Calculated properties

| formula | space group | system | lab value | functional | cell volume per atom [Å³/atom] |
|---|---|---|---|---|---|
| GeNb2GaSb2 | P-4m2 | - | - | PBEsol | 19 |
| K2PtCl6-type rubidium hexachlorohafnate | - | - | - | mBEEF | 30 |
| GeSi3 | P2/m | - | - | r2SCAN | 21 |
| In2Ga2P3Bi | Cmm2 | - | - | r2SCAN | 26 |
| TaWMo2N4 | P-3m1 | at 6 GPa | - | r2SCAN+SOC | 10 |
| Cs2RbIr3S6 | Cm | - | - | PBEsol | 21 |
| SiC (carborundum) | I2_12_12_1 | at 15 GPa | SiC (R3m) at ambient pressure: volume = 10.33 Å³/atom (diffraction) | vdW-DF2 | 11 |
| Ti5Ga | Cmmm | - | - | HSE06 | 17 |
| Al5PAs4 | Imm2 | - | - | HISS+SOC | 22 |
| α-strontium metasilicate | C2/c | +0.8% biaxial strain in the (100) plane | unstrained SrSiO3 (C2/c): volume = 14.87 Å³/atom (293 K, diffraction) | HSE06 | 15 |
| AlGaN2 | P3m1 | 3 + 3 superlattice | - | r2SCAN | 11 |
| ScZrTi2Sb2 | I4mm | - | - | LDA | 20 |
| Na3BiS4 | I-42m | - | - | HSE06 | 30 |
| Ti4PtLi | P4/mmm | - | - | PBEsol | 16 |
| YNiAs | P63/mmc | - | - | r2SCAN | 18 |
| La2PdCu | P4/mmm | - | - | HSE06 | 25 |